Computed values

Compound; Symmetry; Theory; Result; experiment
Cs3PbPu2O9; Cm; HSE; calculated minimum direct energy gap 2.15 eV; -
spinel CuFeRh4S8; F-43m; r²SCAN; E_f -0.61 eV per atom; -
C16H12O3; P21, no. 4; r²SCAN+rVV10; "Bader partial charge averaged over C sites 0.17 e; Bader partial charge averaged over H sites 0.07 e; Bader partial charge averaged over O sites -1.15 e"; -
Ag1 La3 Mn4 O12; P2, no. 3; HSE; highest Mn on-site moment magnitude within atom-centered spheres 3.12 Bohr magnetons; -
Cr2 Ni1 Se4; C2/m, no. 12; r²SCAN; "average Bader volume of Ni 11.3 Å³; average Bader volume of Cr 10.5 Å³; average Bader volume of Se 24.8 Å³"; -
B2 O6 Pt1 Sr1; R-3, no. 148; r²SCAN shifted to the HSE06 gap; "no(589 nm) 2.10; n (E ∥ c, λ = 589 nm) 1.88"; -
Tl3RuBr6; P21/c; r²SCAN+rVV10; "E_hull 42 meV/atom; cohesion energy 2.97 eV per atom; theoretical density 6.39 g/cc; SOC-corrected formation energy -0.657 eV per atom"; -
Au4 La1 Mg2 Y1; R-3m, no. 166; r²SCAN; "plasma energy 4.97 eV; rms Fermi velocity ⟨v_F²⟩^(1/2) 5.88 ×10⁵ m/s; resistivity–mean free path product (ρλ) 13.3 ×10⁻¹⁶ Ω m²; ħω_p,min 3.88 eV; largest principal value of ωp 5.44 eV; resistivity × MFP along the best axis 11.4 ×10⁻¹⁶ Ω m²"; -
BaMnSi; P4/nmm; r²SCAN+rVV10; "Ba 5p orbital occupancy per atom 6.0; centre of gravity of the occupied Ba 5p states with respect to the Fermi energy -13.92 eV; Mn 3d orbital occupancy per atom 5.5; centre of gravity of the occupied Mn 3d states with respect to the Fermi energy -3.26 eV; Si 3p orbital occupancy per atom 4.0; centre of gravity of the occupied Si 3p states with respect to the Fermi energy -2.03 eV"; -
In1 Ir4 Sn3 Y2; P-4m2, no. 115; r²SCAN; "average Bader volume of Y 16.5 Å³; average Bader volume of Ir 25.4 Å³; average Bader volume of In 17.8 Å³; average Bader volume of Sn 18.9 Å³"; -
Au2 Cu3; C2/m, no. 12; r²SCAN; "unscreened Drude plasma frequency ħω_p 8.08 eV; lowest bare plasma energy over all polarisations 7.94 eV; negative of the ratio of the real to the imaginary part of the permittivity at 633 nm 1.1; solar-weighted absorptance of an optically thick sample 22 %; visible light transmission (VLT) through a 10 nm film 40 %; hyperbolic bandwidth 0.00 eV"; -
Mg3Ga4Al2; C2/m; r²SCAN; "Vzz at the Al nucleus -1.32 ×10²¹ V/m²; EFG asymmetry (Al) 0.36; unsigned quadrupole coupling constant (QCC) of Al 4.68 MHz; highest Al NQR frequency 1.37 MHz"; -
Mg3Pd; Pnma; r²SCAN; V/N 19.9 Å³/atom; Mg3Pd (P63cm): volume 19.39 Å³/atom (293 K, diffraction)
Ba2YbCu3O7; Pmmm; r²SCAN; "average Bader volume of Ba 21.7 Å³; average Bader volume of Yb 11.8 Å³; average Bader volume of Cu 10.3 Å³; average Bader volume of O 12.0 Å³"; -
Sc(BF4)3; P63/m; r²SCAN + SOC; electronic band gap at the r2SCAN+SOC level 5.97 eV; -
Mo3 Ni1; Cmmm, no. 65; r²SCAN; "resistivity × MFP, worst axis 8.73 ×10⁻¹⁶ Ω m²; degree of transport spin polarisation 3 %"; -
Fe1 O8 P2 W1; P21/m, no. 11; HSE; calculated E_gap 1.65 eV; -
double perovskite Sr2CaIrO6; -; r²SCAN shifted to the HSE06 gap; "refractive index for 589 nm light polarised at an angle of 16° to the a-axis 2.64; n (E ∥ b, λ = 589 nm) 2.69; index of refraction at 589 nm for light polarized 19° from the c-axis 2.88"; -
Al1 Mg1 Ni1; Imma, no. 74; r²SCAN; K0 108 GPa; -
F5 O1 Sn2; C2/m, no. 12; GW (G0W0@r²SCAN); calculated E_gap 4.85 eV; -
Pd2P; Pnma; r²SCAN; resistivity × MFP, worst axis 16.2 ×10⁻¹⁶ Ω m²; -
N10 Si7 Sr1; Pc, no. 7; r²SCAN; K0 165 GPa; -
Cr1 Ir3; Pmmn, no. 59; r²SCAN; "Vzz at the Cr nucleus -0.18 ×10²¹ V/m²; EFG asymmetry (Cr) 0.22; unsigned quadrupole coupling constant (QCC) of Cr 0.661 MHz; highest Cr NQR frequency 0.333 MHz"; -
PtAu2; I4/mmm; r²SCAN; "Pt 5d orbital occupancy per atom 9.1; centre of gravity of the occupied Pt 5d states with respect to the Fermi energy -2.54 eV; Au 5d orbital occupancy per atom 9.7; centre of gravity of the occupied Au 5d states with respect to the Fermi energy -4.24 eV"; -
CsCl-type TiBe; -; r²SCAN; "Bader partial charge averaged over Ti sites 0.96 e; Bader partial charge averaged over Be sites -0.96 e"; -
CmPtP; P-6m2, no. 187; r²SCAN; "distance between the nearest platinum and phosphorus atoms 2.40 Å; minimum Cm–Pt interatomic distance 3.12 Å"; -
Sr2Ag3AuSb4; P-4m2; r²SCAN+rVV10; "imaginary part of the interband dielectric function at 3 eV 15; imaginary part of the interband dielectric function at 5 eV 6.0"; -
Ce1 Fe2 Si2; I4/mmm, no. 139; r²SCAN; "site-projected magnetic moment of Ce 0.69 Bohr magnetons; site-projected magnetic moment of Fe 2.70 Bohr magnetons; site-projected magnetic moment of Si -0.06 Bohr magnetons"; -
C18H16Cl2N2O2; P-1, no. 2; HSE; calculated E_gap 4.86 eV; -
Ca1 Cu4 Mg2; I4/mmm, no. 139; r²SCAN; "Bader partial charge averaged over Ca sites 1.38 e; Bader partial charge averaged over Mg sites 1.49 e; Bader partial charge averaged over Cu sites -1.09 e"; -
Zr2CBi; R-3m; r²SCAN; N(EF) 0.49 per eV per atom; -
Cs2 O12 Sn1 Te3; R-3m, no. 166; r²SCAN; "in-plane (ab) electron effective mass 0.31 m_e; electron effective mass me* along the c direction 0.29 m_e"; -